DFT results

cesium bismuth rhenium oxide (Cs2BiReO6) in No. 160, gap: HSE06, wavelength: 589, thickness: 500; HSE06, changed by as much as spin-orbit coupling changes PBE's; theoretical band gap including spin-orbit coupling: 3.77 eV
strontium palladium carbide (Sr2PdC3) in No. 156; DFT (r2SCAN); mass density: 4.17 g/cm3; formation energy ΔE_cp relative to the most competing phases: 39 meV/atom; cohesive energy of the solid: 5.33 eV/atom; density of states at the Fermi level: 0.27 per eV per atom
barium mercury silicide (BaHgSi) in No. 194; DFT (r2SCAN); smallest principal value of the plasma frequency tensor: 1.09 eV; highest Drude plasma frequency along any direction: 2.10 eV; square root of the Fermi-surface average of v_F²: 4.55 10⁵ m/s; product of bulk resistivity and electron mean free path: 69.3 10⁻¹⁶ Ω m²; ρ_0λ along the optimal transport axis: 54.8 10⁻¹⁶ Ω m²; highest ρλ among the transport axes: 146.9 10⁻¹⁶ Ω m²
strontium calcium titanium oxide (SrCaTi2O6) in No. 40, treated as non-magnetic; r2SCAN+rVV10; mass density: 4.61 g/cm3; cohesive energy of the solid: 6.61 eV/atom
sodium scandium aluminum fluoride (Na3ScAl2F12) in No. 5; DFT (r2SCAN); mass density: 2.59 g/cm3; formation energy ΔE_cp relative to the most competing phases: 53 meV/atom; cohesive energy of the solid: 5.03 eV/atom
K2(BH4)Cl in P-4m2; hybrid DFT (HSE06); theoretical electronic band gap: 7.06 eV
copper gallium selenide (CuGa5Se8) in No. 81; DFT (r2SCAN); volume per atom: 23.9 Å³/atom
intermetallic Lu2MgPd3 in No. 123; DFT (PBEsol); volume per atom: 18.2 Å³/atom
strontium tantalum sulfide (SrTa2S4) in No. 25, temperature: 300; Boltzmann equation in PET-MAD (on a structure that the potential relaxed and DFT didn't); MLIP-BTE ⟨κ_lat⟩ at 300 K: 12.30 W/(m·K); maximum directional lattice thermal conductivity κ_lat at T = 300 K (BTE with MLIP force constants): 18.00 W/(m·K); lattice thermal conductivity along the least conductive direction at 300 K (BTE, machine-learned potential): 5.50 W/(m·K); max/min LTC anisotropy at 300 K (MLIP-BTE): 3.25; orientation-averaged phonon thermal conductivity at 300 K excluding phonon-isotope scattering (BTE with MLIP force constants): 12.40 W/(m·K); average phonon broadening relative to mode frequency at 300 K from the BTE with a machine-learning force field: 0.6 %
KICl2 in No. 123; hybrid DFT (HSE06); theoretical electronic band gap: 1.98 eV
MgPt3 in Pm-3m; PBEsol with the coupling to phonons; Sommerfeld constant γ: 12.71 mJ/(mol K²)
GaPN2 in No. 9; hybrid DFT (HSE06); theoretical electronic band gap: 2.75 eV
CsTlPo4 in No. 123; r2SCAN+rVV10; mass density: 7.49 g/cm3; formation energy ΔE_cp relative to the most competing phases: 49 meV/atom; cohesive energy of the solid: 2.53 eV/atom; density of states at the Fermi level: 0.34 per eV per atom
strontium gallium iodide (SrGa2I4) in No. 139; r2SCAN+rVV10; formation energy ΔE_cp relative to the most competing phases: 97 meV/atom
β-GaSe; DFT (r2SCAN); theoretical Kane energy parameter of the lowest vertical band-to-band transition: 3.23 eV; theoretical offset of the absorption edge above E_g: 0.68 eV
tantalum vanadium oxide (TaVO5) in No. 63; DFT (r2SCAN); volume per atom: 16.7 Å³/atom; vs experiment: TaVO5 (Pnma): volume 16.19 Å³/atom (diffraction)
AgCu2PSe3S in No. 31; DFT (r2SCAN); formation enthalpy: -0.23 eV/atom
Zn7Nb2N8 in F-43m; PBEsol, quasi-harmonic to first order; direction-averaged linear CTE at 300 K from PBEsol: 6.1 ×10⁻⁶ K⁻¹; linear thermal expansivity α averaged from 300 K to 1000 K using the PBEsol functional: 7.4 ×10⁻⁶ K⁻¹; average Grüneisen parameter at 300 K (PBEsol): 1.14; isochoric thermal pressure coefficient at 300 K calculated with the PBEsol functional: 3.08 MPa/K
Cs2TlSbI6 in No. 12; r2SCAN+rVV10; formation enthalpy: -1.02 eV/atom
In4SiS4 in I-4; r2SCAN+rVV10; volume per atom: 26.8 Å³/atom
ReB2-type WB2 in P63/mmc; DFT (r2SCAN); mass density: 11.91 g/cm3; formation energy ΔE_cp relative to the most competing phases: -37 meV/atom; density of states at the Fermi level: 0.10 per eV per atom; vs experiment: WB2 (hexagonal): density 12.75 g/cm³
FrGeCl3 in No. 160; hybrid DFT (HSE06); theoretical electronic band gap: 2.62 eV
thallium strontium uranium oxide (Tl2Sr2U3O12) in No. 166; DFT (r2SCAN); volume per atom: 15.4 Å³/atom
Hf2CSe MAX phase; DFT (PBEsol); intrinsic (phonon-limited) resistivity along the easy transport direction at 300 K: 11.45 uOhm cm; ratio of the resistivity along the least conductive direction to that along the most conductive: 1.63; resistivity of a square wire of width 8 nm at 300 K: 41.1 uOhm cm